Computed values

At the vdW-DF3-opt2 level, CrF6 (R-3) (pressure: 2 GPa) shows a volume of 11.5 Å³ per atom.

At the MS-PBEl level, 211 MAX phase Ta2AlC shows a volume of 14.3 Å³ per atom.

At the PET-MAD-S 1.6 (machine-learned potential) level, Mg3HgS4 (P-43m) (at 1 GPa) shows a volume of 23.1 Å³ per atom.

According to DFT (PBEsol), Ta2V4C3 (P3m1) has a volume of 11.7 Å³ per atom.

At the r2SCAN meta-GGA level, ordered Ga0.4Al0.6As (Cm) (uniaxially strained by -2.4% along [100]) shows a volume of 22.5 Å³ per atom.

According to DFT (PBEsol), Y2LuCd3 (P-3m1) has a volume of 24.6 Å³ per atom.

At the DFT (PBEsol) level, BaRuAs (P4/nmm) shows a volume of 27.6 Å³ per atom.

According to PET-MAD-S 1.6 (machine-learned potential), Ag2CdSnBr6 (R3) has a volume of 29.5 Å³ per atom.

At the PET-OMat-S (machine-learned potential) level, W3TiC4 (P-6m2) shows a volume of 10.6 Å³ per atom.

At the DFT (PBEsol) level, PbMg2ZnSeTe3 (Amm2) shows a volume of 26.1 Å³ per atom.

According to vdW-DF2, Sr2GeS4 (P2_1/m) has a volume of 27.1 Å³ per atom.

At the PET-OMat-S (machine-learned potential) level, La3In2 (Immm) shows a volume of 32.6 Å³ per atom.

According to DFT (PBEsol), Be4S3O (P-43m) has a volume of 12.1 Å³ per atom.

According to DFT (PBEsol), HgNi (Pm-3m) has a volume of 14.7 Å³ per atom. Measurements on HgNi (P4/mmm) find a volume of 13.98 Å³/atom (diffraction).

At the AM05 level, LaInSc2Te2 (P4mm) shows a volume of 26.7 Å³ per atom.

According to vdW-DF3-opt1, Ca2IrGaN (P4/mmm) has a volume of 18.5 Å³ per atom.